Q: What does r²SCAN (on a learned potential's structures, which DFT didn't relax again where its forces were small, with any size correction from that potential's own relaxations) give for LiFePO₄ (space group Pnma) (ion: Li, by: vacancy, directions: 1)?
A: The migration barrier for Li by vacancies is 0.33 eV.

Task: estimate the r2SCAN result for SrLaCuMnO₆ (space group Cm).
Answer: density 6.46 g/cm³, energy above competing phases 42 meV/atom and cohesive energy 5.40 eV/atom

Task: estimate the PBEsol+DMFT result for cubic SrNbO₃ (u: 2.9, j: 0.27, wavelength: 1064).
Answer: free electrons' plasma energy by DMFT 4.26 eV, plasma edge by DMFT 1.91 eV, ε1 at 1064 nm by DMFT -9 and ε2 at 1064 nm by DMFT 1.6

Q: What does r2SCAN give for MgZn₂O₃ (space group Imm2)?
A: The mean energy of the longitudinal polar phonons is 74 meV.

Q: What does Independent particles on r²SCAN's bands give for zinc-blende GaP (space group F-43m) (gap: name G₀W₀ from r²SCAN gap 2.419 direct_gap 2.902, wavelength: 589)?
A: The photon energy at which absorption reaches 1 per μm is 2.94 eV and the long-wave refractive index by independent particles is 2.95.
In the lab, GaP (F-43m) shows a refractive index of 3.02.

Q: What does r2SCAN give for rhombohedral La₂NiMnO₆ (space group R3̄)?
A: The formation energy is -2.84 eV/atom.

Task: estimate the linear response in PBEsol result for fcc Pb (mu star: 0.09).
Answer: electron-phonon coupling λ 1.05
In experiments on it, the electron–phonon coupling constant is 1.55 (fcc).

Task: estimate the r2SCAN result for CsGeI₃ (space group R3m).
Answer: volume 44.6 Å³/atom
In experiments on CsGeI3 (R3m), the volume is 42.79 Å³/atom (293 K, diffraction).

Task: estimate the r²SCAN, averaged at 300 K result for Mg₃ZnO₄ (space group Pm3̄m).
Answer: mean hole mass 0.92 mₑ

Task: estimate the PBE+D3 result for SiF₄ (space group I4̄3m) (parts: molecules).
Answer: volume in PBE+D3 16.86 Å³ per atom, lattice energy in PBE+D3 28.6 kJ/mol and lattice energy in PBE+D3, without its dispersion term 7.5 kJ/mol
Experimentally, it has a volume of 15.83 Å³/atom (diffraction).

Task: estimate the r2SCAN result for ZnO (gap: 4.59, wavelength: 222).
Answer: absorption coefficient at 222 nm 18.81 per μm and calculated Kane energy of the transition across the least direct gap 3.18 eV

Q: What does Independent particles on r²SCAN's bands give for In3GaP4 (space group P-43m) (gap: name G₀W₀ from r²SCAN gap 1.637 direct_gap 1.637, wavelength: 589)?
A: The photon energy at which absorption reaches 1 per μm is 1.68 eV and the long-wave refractive index by independent particles is 3.01.